Simulation summary

According to HSE06, Rb<sub>4</sub>HClBr<sub>2</sub> (space group P2/m, No. 10) (under uniaxial strain of -3% in the [001] direction, other dimensions fixed) has an average nearest-neighbour interatomic distance of 3.231 Å, a shortest Cl–neighbor distance in the first coordination shell of 3.239 Å and a distance from Cl to its farthest first-shell neighbor of 3.292 Å. According to PBEsol+DMFT, RuPt<sub>4</sub> (space group I4/m, No. 87) has a highest long-lived on-site d-electron moment in the paramagnetic (PM) phase of 0.360 μ_B, an instantaneous d-shell moment (maximum over sites) of 1.639 μ_B and a m*/m<sub>band</sub> of 1.123. At the r2SCAN level, ZrV<sub>2</sub>C<sub>2</sub> (space group R-3m, No. 166) shows a formation energy of -0.65 eV per atom. At the MACE-MPA-0 (machine-learned potential) level, CuMn<sub>2</sub>As<sub>2</sub>O<sub>8</sub> (space group P-1, No. 2) shows a G<sub>H</sub> of 26.59 GPa, a Young's modulus (Voigt–Reuss–Hill average) of 70.05 GPa, an isotropic Poisson ratio (VRH) of 0.318, a longitudinal sound velocity v<sub>l</sub> (polycrystalline) of 4.853 km/s, a shear sound speed (polycrystalline) of 2.509 km/s and a Debye temperature derived from elastic moduli of 349.9 K. According to PBEsol, Zn2AlGa3O8 (space group R-3m) has a mean clamped-ion dielectric constant of 4.047, a zero-frequency electronic refractive index (directional average) of 2.012 and a refractive index difference n<sub>e</sub> − n<sub>o</sub> of -0.022. At the r2SCAN level, Cu<sub>2</sub>CdSnS<sub>2</sub>Te<sub>2</sub> (space group Fmm2, No. 42) (pressurized to 2 GPa) (remark: without LO-TO splitting) shows a highest Γ-point phonon frequency of 308 1/cm. At the vdW-DF2 level, L10 NiFe (+1% (110) biaxial strain) (remark: without LO-TO splitting) shows a highest Γ-point phonon frequency of 250 1/cm. According to PBEsol, BaSbBiO<sub>6</sub> (space group P312, No. 149) has a formation energy of -1.69 eV per atom. According to LDA, ZrPtGe (space group F-43m) (at 4.5 GPa) has a cell volume per atom of 18.5 Å³ per atom. Measurements on ZrPtGe (Pnma) at ambient pressure find a volume of 16.91 Å³/atom (295 K, diffraction). According to PBEsol, In3Ga2Sb5 (space group R3m) has a cell volume per atom of 32.2 Å³ per atom. According to r2SCAN, CaMg<sub>3</sub>C<sub>6</sub> (space group Pm, No. 6) has a mean clamped-ion dielectric constant of 5.378 and a zero-frequency electronic refractive index (directional average) of 2.319. According to mBEEF, cubic perovskite BaNbO<sub>3</sub> (space group Pm-3m, No. 221) has a cell volume per atom of 13.8 Å³ per atom. In the lab, it shows a volume of 13.18 Å³/atom (diffraction).